Simulation summary

When GeI$_{2}$F$_{2}$ (space group C2/c) is calculated with r2SCAN+rVV10, the incompressibility is 10 GPa.
We ran the study of adsorption in HSE06 (starting from r2SCAN's structures) on a (0001) slab of Zr$_{8}$C$_{5}$ (space group R$\bar{3}$m) and found that its E$_{ads}$ of CO (HSE06) is -3.647 eV.
When Cu8Ag (space group I4/mmm) is calculated with r²SCAN, the net spin moment is 0.00 μ_B/atom.
When Ca$_{7}$MgIr$_{16}$O$_{48}$ (space group P$\bar{1}$) is calculated with r²SCAN, the enthalpy of formation is -1.37 eV/atom.
We ran r2SCAN+rVV10 on IrSb$_{2}$C$_{3}$O$_{3}$F$_{13}$ (space group P$\bar{1}$) and found that its density is 3.86 g/cm3, its signed distance to the hull of all other phases (positive above) is 104 meV atom⁻¹ and its cohesive energy of the solid is 4.47 eV/atom.
When Ce4OsIr (space group C2/c) is calculated with r2SCAN+rVV10, the enthalpy of formation is -0.35 eV/atom.
We ran r²SCAN on CaMg$_{2}$N$_{2}$ (space group P$\bar{3}$m1) and found that its density is 2.96 g/cm3, its signed distance to the hull of all other phases (positive above) is -48 meV atom⁻¹ and its cohesive energy of the solid is 4.00 eV/atom.
When tetragonal spinel Cu$_{2}$GeO$_{4}$ is calculated with HSE06, the maximum atomic magnetic moment μ$_{max}$ is 0.75 μB, the saturation magnetization is 0.00 T and the ferromagnetic stabilization energy relative to the lowest competing magnetic order is -8 meV per magnetic atom. When it is measured, the ordered moment is 0.89 μB (for Cu, 2 K, neutron powder diffraction).
When KLiTe (space group P4/nmm) is calculated with HSEsol, the V/N is 29.0 Å³ per atom. Measurements on it find a volume of 30.12 Å³/atom (diffraction).
We ran r2SCAN+rVV10 on F in an interstitial position in RbIr$_{2}$Sb$_{2}$ (space group I4/mmm) and found that its interstitial fluorine binding energy is 3.45 eV, its volume occupied by a single inserted F atom is 31.1 Å3 and its change in total magnetization of the cell upon insertion of one F atom is 0.00 μB.
When CeCoGe3 (space group I4mm) is calculated with r²SCAN, the maximum atomic magnetic moment μ$_{max}$ is 0.88 μB, the saturation magnetization is 0.00 T, the abs((N_↑ − N_↓)/(N_↑ + N_↓)) at E$_{F}$ is 0.00 % and the ferromagnetic stabilization energy relative to the lowest competing magnetic order is -7 meV per magnetic atom. As measured, it has a saturation moment per atom of 0.086 μB (single crystal, in a saturating field, along c, magnetization).
When a (10$\bar{1}$2) slab of CaCe$_{2}$P$_{3}$ (space group P$\bar{3}$m1) is calculated with RPBE, the DFT-RPBE adsorption energy E$_{ads}$ of N is 0.10 eV.
We ran the study of a defect in HSE06 (with r2SCAN's lattice and size correction) on a Si vacancy defect in Be$_{2}$GeSiN$_{4}$ (space group I$\bar{4}$) and found that its donor ionisation energy E$_{C}$ − E$_{D}$ calculated with HSE06 is 2.65 eV, its acceptor transition level of the defect above the valence band maximum (HSE06) is 2.88 eV and its depth of the deepest CTL from the closest band edge (HSE06 hybrid functional) is 2.08 eV.
We ran r2SCAN+U on YMoO$_{3}$ (space group Pnma) and found that its free energy of adsorption ΔG$_{ads}$ of OH is -1.10 eV, its O₂ evolution overvoltage is 1.69 V and its free energy change from *OH to *O is 0.26 eV.
We ran the study of doping limits (r2SCAN, against HSE06's band edges) on K$_{2}$SrCdSb$_{2}$ (space group Pmc2$_{1}$) and found that its n-type doping limit below the conduction band minimum is -0.31 eV, its p-type pinning energy relative to the VBM is -0.04 eV and its lower of the two doping limits, each measured into the gap from its band edge is -0.31 eV.
We ran PBEsol on a (10$\bar{1}$4) slab of PdAu$_{6}$ (space group R$\bar{3}$m) and found that its surface energy γ is 1.24 J m⁻².
When KCaF$_{3}$ fluoroperovskite (space group Pm$\bar{3}$m) is calculated with r²SCAN, the incompressibility is 55 GPa.
When Co5O8 (space group C2/m) is calculated with r²SCAN, the enthalpy of formation is -1.21 eV/atom.
When BaY2O4 (space group Pnma) is calculated with r²SCAN, the V/N is 15.6 Å³ per atom.
We ran r²SCAN on CaZn$_{2}$N$_{2}$ (space group P$\bar{3}$m1) and found that its V/N is 12.2 Å³ per atom.
When NaGaSe$_{2}$ (space group Pna2$_{1}$) is calculated with r²SCAN, the elastic shear modulus is 11 GPa and the elastic modulus (E) is 28 GPa.
When interstitial C in Zn3TeSe2 (space group Cc) is calculated with the study of a defect (r2SCAN+rVV10, against HSE06's band edges), the defect formation energy at mid-gap under the most favorable growth conditions is 5.17 eV and the formation energy of the interstitial with the Fermi level at midgap, referenced to the pure element is 5.17 eV.
When Hg3In (space group Pm-3m) is calculated with r²SCAN, the V/N is 25.8 Å³ per atom.
We ran r²SCAN on post-perovskite CaRhO$_{3}$ and found that its V/N is 11.1 Å³ per atom.
We ran a search for hops corrected in HSE06 (with a learned potential, which alone relaxed some or all structures) on Rb$_{2}$LiScCl$_{6}$ (space group Fm$\bar{3}$m) and found that its activation energy for chlorine migration by the vacancy mechanism along the most favourable path, calculated with HSE06 is 0.668 eV.
When Sc$_{4}$TiN$_{5}$ (space group I4/mmm) (temperature: 1600) is calculated with PET-MAD, the max(α$_{a}$, α$_{b}$, α$_{c}$) − min(α$_{a}$, α$_{b}$, α$_{c}$) for 300–1600 K (MD, universal ML potential) is 0.5 ppm/K.
When AlVO$_{3}$ (space group R3c) is calculated with r2SCAN+rVV10, the V/N is 9.2 Å³ per atom.
When InMo$_{7}$(P$_{2}$O$_{7}$)$_{8}$ (space group P$\bar{1}$) is calculated with r2SCAN+U, the enthalpy of formation is -2.33 eV/atom.
When MgPd$_{2}$Ag (space group I4/mmm) is calculated with r2SCAN with the RPA's correction, the average vacancy-set energy with RPA correction is 1.51 eV.
We ran r²SCAN on the (310) surface of Pr2NdSi2 (space group P4/mbm) and found that its surface energy γ is 1.08 J m⁻².
When Gd$_{2}$Ti$_{2}$O$_{7}$ (space group Fd$\bar{3}$m) is calculated with HSE06 (on a learned potential's structures, which DFT didn't relax again where its forces were small, with any size correction from that potential's own relaxations, and in HSE06's lattice), the E$_{m}$ (Cu_i, lowest-barrier path, HSE06) is 1.417 eV.
We ran r²SCAN on a (1 1 0) slab of Ti$_{2}$NbO$_{6}$ (space group P4$_{2}$/mnm) and found that its r2SCAN molecular adsorption energy of H$_{2}$ is -0.16 eV.